As measured, MgCO3 (R-3c) has a highest zone-centre phonon of 1446 cm⁻¹ (single crystal, Raman). Calculations on calcite-type magnesium carbonate with PBEsol (remark: without LO-TO splitting) yield a highest optical phonon frequency at Γ of 1444 cm^-1.
Calculations on alpha-PbO in P4/nmm with r2SCAN+rVV10 (remark: without LO-TO splitting) yield a highest optical phonon frequency at Γ of 419 cm^-1.
Calculations on Ba2GaTaO6 in P4/mmm, tetragonal (+2.4% (100) biaxial strain) with r2SCAN (remark: without LO-TO splitting) yield a highest optical phonon frequency at Γ of 668 cm^-1.
Calculations on Zn2SSe in P3m1 (+4.5% biaxial strain in the (0001) plane, other dimensions held) with PBEsol (remark: without LO-TO splitting) yield a highest optical phonon frequency at Γ of 307 cm^-1.
When unstrained Ba2CaMoO6 (Fm-3m) is measured, the highest zone-centre phonon is 802 cm⁻¹ (powder, Raman). With PBE, we obtain for Ba2CaMoO6 in Fm-3m (-3% biaxial strain in the (001) plane) (remark: without LO-TO splitting) a highest optical phonon frequency at Γ of 828 cm^-1.
In the lab, InNbO4 (P2/c) shows a highest zone-centre phonon of 817 cm⁻¹ (powder, Raman spectroscopy). Calculations on InNbO4 (indium niobate) in Cmmm, orthorhombic with PBE (remark: without LO-TO splitting) yield a highest optical phonon frequency at Γ of 756 cm^-1.
Calculations on a sheet of CuTe (+1% biaxial strain in its plane) with PET-OMAD-S (machine-learned potential) (remark: without LO-TO splitting) yield a highest optical phonon frequency at Γ of 201 cm^-1.
Calculations on Ti2AgCu3Al2 in Pm with PET-OMat-S (machine-learned potential) (remark: without LO-TO splitting) yield a highest optical phonon frequency at Γ of 361 cm^-1.
Calculations on MgCuAsBr in P4/mmm, tetragonal with LDA (remark: without LO-TO splitting) yield a highest optical phonon frequency at Γ of 279 cm^-1.
With LDA, we obtain for B2 PdLi (+2% (001) biaxial strain) (remark: without LO-TO splitting) a highest optical phonon frequency at Γ of 402 cm^-1.
Calculations on a two-dimensional structure of Mo2SSe3 (+2.25% in-plane biaxial strain) with GFN1-xTB (tight binding) (remark: without LO-TO splitting) yield a highest optical phonon frequency at Γ of 345 cm^-1.
In the lab, GaAs (P63mc) shows a highest zone-centre phonon of 267 cm⁻¹ (nanostructure, Raman scattering at room temperature). With PET-MAD-S 1.6 (machine-learned potential), we obtain for wurtzite gallium(III) arsenide in P6_3mc, hexagonal (-1.5% axial strain in the [11-20] direction) (remark: without LO-TO splitting) a highest optical phonon frequency at Γ of 264 cm^-1.